potassium lanthanum sulfide in R3̄m was studied in PBEsol, where its volume equals 28.2 Å³/atom. Experimentally, KLaS2 (R-3m) has a volume of 28.79 Å³/atom (300 K, diffraction).

MoCr3Al2C2 in P3m1 was studied in HSEsol+SOC, where its volume equals 11.1 Å³/atom.

InNiY in P6̄2m (ε_biax = +1% in the (101̄0) plane) was studied in PBEsol, where its volume equals 19.6 Å³/atom.

Within PBEsol, PtCs₂As₂ in Cmcm is found to have a volume of 32.9 Å³/atom.